When RaSr2Cd6As6 (P-31m) is calculated with TASK, the CBM effective mass is 0.16 m0.
We ran DFT (PBEsol) on a (1 0 0)-oriented RbBaBr3 surface (Pmmn) (thickness t = 12.2 Å) and found that its VBM depth below vacuum is 5.46 eV.
We ran PBEsol+D3(BJ) on Mg2Cd3STe4 (Imm2) and found that its CBM effective mass is 0.12 m0.
When a (0 1 0)-oriented In4GaP4Sb surface (Imm2) (thickness t = 6.3 Å) is calculated with hybrid DFT (HSE06) (remark: doubtful: it includes the strain energy of another functional's geometry), the surface energy σ is 0.64 J/m2.
When Va_Sn[0] in SrPbSn2O6 (Imm2) (30-atom host supercell) is calculated with hybrid DFT (HSE06), the theoretical largest energy gap near the Fermi level is 1.382 eV and the theoretical energy separation between the highest filled and lowest empty states is 1.249 eV.
When InCrO3 (Pnma) is calculated with HLE17 (remark: not the ground state), the maximum spin magnetic moment on a single atom is 2.999 μ_B. Experiment gives it an ordered moment of 2.5 μB (for Cr, at 1.5 K, by neutron diffraction, on a polycrystal).
We ran DFT (r2SCAN) on HfZr2Au2NiAl3 (Amm2) and found that its N(E) within ~0.4 eV of EF is 0.410 states/eV per atom.
We ran DFT (PBEsol) on a (1 0 0)-oriented Sr2CaZn9 surface (C2/m) (thickness t = 9.0 Å) and found that its surface energy σ is 0.74 J/m2.
We ran hybrid DFT (HSE06) on As_N (site 2 of 3) in α-triphosphorus pentanitride (C2/c) (1 of 20 replaced) and found that its lattice constant a is 8.184 Å, its lattice parameter b is 5.880 Å, its c is 9.282 Å, its average nearest-neighbor distance at the 2-coordinate dopant site is 2.164 Å and its relative variation of the volume per atom is 1.859 %.
When a (11-20)-oriented GdCuO2 surface (R-3m) (thickness t = 7.2 Å) is calculated with SevenNet-l3i5 (machine-learned potential), the surface energy σ is 0.85 J/m2.
We ran DD-r²SCANH on RbCdBiBr6 (P312) and found that its theoretical bandgap is 5.53 eV.
When Ta_Nb in NbVInC (P-3m1) (1 of 8 replaced) is calculated with HSE12, the N(E) within ~0.4 eV of EF is 0.356 states/eV per atom.